We ran DFT (r2SCAN) on Ca$_{4}$AcIr intermetallic (I4/m, #87) and found that its plasma frequency anisotropy ω$_{p}$,mid/ω$_{p}$,max along the principal axes is 0.84, its solar absorptivity of a planar surface is 39 %, its luminous transmittance in daylight (10 nm film) is 45 %, its localised surface plasmon Q factor (−ε$_{1}$/ε$_{2}$) for 633 nm light is 0.54, its R at 633 nm is 64 % and its 633 nm reflectivity contrast between light polarizations is 15 points.
We ran Boltzmann equation in r²SCAN on La4Bi2O9 (P1) and found that its coherence fraction κ$_{C}$/(κ$_{P}$ + κ$_{C}$) at 300 K from r2SCAN BTE calculations is 30.13 %, its r2SCAN anisotropy ratio (max/min) of the lattice thermal conductivity κ$_{L}$ at 300 K is 1.5, its lowest directional κ$_{L}$ at 300 K (r2SCAN) is 1.07 W/m·K, its r2SCAN average phonon linewidth-to-frequency ratio at 300 K is 5.5 % and its r2SCAN BTE lattice thermal conductivity at 300 K, averaged over x, y and z is 1.29 W/m·K.
We ran r²SCAN+rVV10 on NaBiSe2 (R-3m) and found that its ΔH$_{f}$ is -0.9 eV/atom.
In the lab, V2O5 (orthorhombic, Pmmn) shows a density of 3.35 g/cm³ (theoretical density) and a cohesive energy of 3802 kJ/mol (atomization energy at 0 K). When vanadium oxide (V$_{2}$O$_{5}$) (P4, #75) is calculated with r²SCAN+rVV10, the mass density is 3.56 g/cm³, the signed distance to the hull of all other phases (positive above) is 9 meV/atom and the cohesion energy is 5.94 eV/atom.
When Sc2GaAl (Fm-3m) is calculated with r²SCAN+rVV10, the ΔH$_{f}$ is -0.5 eV/atom.
When LaPSe3 (P21/m) is calculated with r²SCANh, the calculated minimum direct band gap is 1.98 eV, the calculated band gap including spin-orbit coupling is 1.95 eV, the mass density is 5.44 g/cm³ and the signed distance to the hull of all other phases (positive above) is 47 meV/atom.
When BeSiO$_{3}$ (Cc, #9) is calculated with hybrid DFT (HSE06), the calculated minimum direct band gap is 7.53 eV.
We ran DFT (r2SCAN) on Ba$_{2}$Pd intermetallic (R-3m, #166) and found that its plasma frequency anisotropy ω$_{p}$,mid/ω$_{p}$,max along the principal axes is 0.99, its solar absorptivity of a planar surface is 53 %, its luminous transmittance in daylight (10 nm film) is 48 %, its localised surface plasmon Q factor (−ε$_{1}$/ε$_{2}$) for 633 nm light is 0.17, its R at 633 nm is 47 % and its 633 nm reflectivity contrast between light polarizations is 4 points.
We ran r²SCAN+rVV10 on ZnGeSe$_{3}$ (C222, #21) and found that its shear modulus of elasticity is 23 GPa and its Young's modulus is 58 GPa.
We ran DFT (r2SCAN) on NaCaBi intermetallic (F-43m, #216) and found that its calculated minimum direct band gap is 1.58 eV.
We ran hybrid DFT (HSE06) on Ga$_{2}$MgSiN$_{4}$ (Pmn2$_{1}$, #31) and found that its calculated minimum direct band gap is 4.53 eV and its calculated band gap including spin-orbit coupling is 4.45 eV.
When Sr4Ta3VO12 (R-3) is calculated with DFT (r2SCAN), the energy width ΔE of the transparent range above the lowest plasmon resonance is 0.00 eV, the spectral width of the hyperbolic region is 0.32 eV, the metric chroma (C*) is 26, the CIELAB lightness is 37, the a* (CIE 1976 L*a*b*) is 17 and the CIELAB yellow-blue coordinate b* is 19.
When Na$_{2}$KPO$_{4}$ (P2$_{1}$/c, #14) is calculated with DFT (r2SCAN), the optical permittivity ε$_{opt}$ is 2.29, the lowest zone-center optical phonon frequency is 38 cm^-1, the highest zone-centre vibrational frequency including the LO shift is 1097 cm^-1 and the mean infrared-active phonon frequency is 87 cm^-1.
When ZnBi$_{2}$O$_{2}$F$_{4}$ (P2$_{1}$/c, #14) is calculated with hybrid DFT (HSE06), the calculated minimum direct band gap is 4.26 eV, the mass density is 8.03 g/cm³ and the signed distance to the hull of all other phases (positive above) is 23 meV/atom.
We ran TASK on ZrNb$_{2}$WO$_{20}$As$_{4}$ (I4, #79) and found that its calculated E$_{gap}$ is 3.8 eV.
We ran Boltzmann equation in PET-MAD, on a structure that the potential relaxed and DFT didn't on ZnSi$_{2}$Se (Pmn2$_{1}$, #31) (temperature: 300, grain: 20) and found that its ratio of coherences' conductivity κ$_{C}$ to total lattice thermal conductivity at 300 K (Boltzmann equation, machine-learned force field) is 2.31 %, its 4ph share of the total scattering rate of heat-carrying phonons at 300 K (phonon BTE with an ML potential) is 8.6 %, its phonon mean free path at 50% cumulative lattice thermal conductivity at 300 K (BTE, machine-learning potential) is 87.4 nm, its MLIP lattice thermal conductivity in the a direction at 300 K from the phonon BTE is 16.08 W/m·K, its b-axis lattice thermal conductivity at 300 K (machine-learned interatomic potential, phonon BTE) is 8.20 W/m·K and its lattice thermal conductivity κ$_{L}$ in the c direction at 300 K from the phonon BTE with a machine learning interatomic potential is 9.75 W/m·K.
We ran Eliashberg theory (on r²SCAN's linear response, with PBEsol's spin-orbit correction) on lanthanum tin oxide (La$_{2}$SnO) (P4/nmm, #129) (spin-orbit: if heavy) and found that its isotropic Eliashberg T$_{c}$ is 0.0 K, its superconducting transition temperature from anisotropic Eliashberg theory in r2SCAN, including any correction for spin-orbit coupling is 0.3 K, its λ$_{ep}$ is 0.34, its α²F-weighted log-average phonon energy from r2SCAN, including any correction for SOC is 15.2 meV, its γ (r2SCAN, with SOC correction if any) is 3.46 mJ/(mol K²) and its product λ⟨ω²⟩ of EPC constant and mean square phonon frequency in r2SCAN, with any SOC correction is 159 meV².
We ran r²SCAN+U on lithium copper titanium oxide (LiCu$_{3}$Ti$_{2}$O$_{6}$) (P6$_{3}$/mcm, #193) and found that its magnetic moment per atom is 0.0 μB per atom.
When yttrium osmium germanide (Y$_{2}$Os$_{3}$Ge$_{5}$) (C2/c, #15) is calculated with DFT (r2SCAN), the magnetic moment per atom is 0.0 μB per atom.
Experimentally, Cu3Sn (Pmmn) has a shear modulus of 46.7 GPa (ultrasonic pulse-echo). Experimentally, Cu3Sn (ε) has a Young's modulus of 133 GPa. When Cu3Sn (P63/mmc) is calculated with r²SCAN+rVV10, the shear modulus of elasticity is 49 GPa and the Young's modulus is 131 GPa.
We ran r²SCAN+rVV10 on ordered Cd$_{0.5}$Zn$_{0.5}$P$_{2}$ (Pc, #7) and found that its B$_{0}$ is 71 GPa.
When Mg$_{7}$NaK$_{6}$H$_{8}$F$_{13}$ (Pmm2, #25) (carriers: holes) is calculated with hybrid DFT (HSE06), the m$_{h}$* in the lightest direction (HSE06) is 0.78 m_0, the assured m*$_{DOS}$,h (HSE06) is 1.13 m_0, the valence band complexity factor N$_{v}$*K* from HSE06 is 0.9, the assured valence-band Fermi surface complexity factor N$_{v}$*K* from HSE06 is 0.9 and the minimum same-k energy spacing between the topmost valence band and the next near the valence band maximum in HSE06 is 1.86 eV.
We ran optB86b-vdW on cesium strontium arsenide (CsSr$_{2}$As) (R-3m, #166) and found that its ΔH$_{f}$ is -0.6 eV/atom.
When ZnTlRbSiTe$_{4}$ (I222, #23) is calculated with hybrid DFT (HSE06), the calculated minimum direct band gap is 2.35 eV, the calculated band gap including spin-orbit coupling is 1.93 eV, the mass density is 5.63 g/cm³ and the signed distance to the hull of all other phases (positive above) is 23 meV/atom.